crystal & space group & case & theory & remark & result & observed \\
\hline
Ba2BiTaO6 & R-3 & Rb substituting for Ba, 1 in 6 & vdW-DF2 & doubtful: the moment doesn't fit the electron count, so bands are partly filled on this k-mesh & theoretical widest band gap in the vicinity of the Fermi level 2.654 eV; theoretical electronic gap between occupied and empty levels 0.000 eV & Ba2BiTaO6 (R-3): band gap = 3.2 eV (film, 40 nm, optical absorption) \\
4Hb-TaS2 & P63/mmc & - & LDA & - & electronic density of states near the Fermi level (within about 0.4 eV) 0.526 states/eV per atom & - \\
Bi6Ga5In & C2/m, no. 12 & - & MACE-MPA-0 (machine-learned potential) & - & V/N 26.9 Å3/atom & - \\
Pt3HfY2Si4 & P-4m2, no. 115 & neutral vacancy on the Y sublattice (VY), 30-atom supercell, elemental reference states & MACE-MPA-0 (machine-learned potential) & - & ΔEf 3.85 eV & - \\